Simulation summary

At the r2SCAN level, AlGa2InP4 (I-42m) shows an atomic volume of 21.6 Å^3/atom.

According to vdW-DF-cx, C3Ta2TiV (R3m) (remark: doubtful: it includes the strain energy of another functional's geometry) has a ΔHf of -0.70 eV/atom.

According to WC, As2BaBeSr (Cm) has a calculated band gap of 0.00 eV.

According to PBEsol, NbPt2 (Immm) has a ΔHf of -0.74 eV/atom.

At the r2SCAN+D3(BJ) level, C6GeSi5 (P-4m2) shows a ΔHf of -0.26 eV/atom.

According to MACE-MPA-0 (machine-learned potential), BaNaO6WY (F-43m) has an atomic volume of 14.9 Å^3/atom.

At the r2SCAN level, CHf3N2Ti (I4mm) shows a ρ of 11.39 g/cm³, a mean nearest-neighbor separation of 2.189 Å, a unit cell dimension a of 4.471 Å, a c of 9.094 Å and an average of the 5 shortest interatomic distances from the Ti site of 2.212 Å.

When NiP (Pbca) is measured, the volume is 12.72 Å³/atom (diffraction). According to r2SCAN+SOC, NiP (Cmcm) has an atomic volume of 12.1 Å^3/atom.

According to vdW-DF2, H2Ba2SOI2 (Cm) has a CBM effective mass of 0.96 m_0.

At the OFR2 level, CaPt3B (P-6m2) shows an average DOS within approximately ±0.2 eV of the Fermi level of 0.146 states/eV per atom.

Measurements on Ag2O (Pn-3m) find a volume of 17.98 Å³/atom (diffraction). According to r2SCAN, Ag2O (P4_2/mnm) has an atomic volume of 15.8 Å^3/atom.

Measurements on unstrained LiTaO3 (trigonal, R3c) find a thermal conductivity of 4.4 W/(m K). At the PBEsol level, ferroelectric LiTaO3 (R3c) (-1.5% uniaxial strain along [0001]) (remark: doubtful) shows a c-axis phonon thermal conductivity κph at room temperature of 7.700 W m⁻¹ K⁻¹.